Simulation summary

When B20 MnSi (space group P2₁3) (biaxial ε_∥ = -0.5%, (001) plane) is calculated with PBE, the density of states within about 0.2 eV of the Fermi level is 0.625 states/eV per atom, the spin polarisation near the Fermi level is -45.39 % and the largest spin moment on one atom is 0.997 μB. When unstrained MnSi (P213) is measured, the ordered moment is 0.4 μB (for Mn, roughly, in the limit of 0 K).

We ran SCAN on InAl (space group Pm3̄m) and found that its density of states within about 0.2 eV of the Fermi level is 0.430 states/eV per atom.

We ran WC on SrSi2 (space group P6/mmm) (remark: doubtful) and found that its density of states within about 0.2 eV of the Fermi level is 0.549 states/eV per atom.

When TaNi₃GeSi₃ (space group Pm) is calculated with PBEsol, the density of states within about 0.2 eV of the Fermi level is 0.416 states/eV per atom.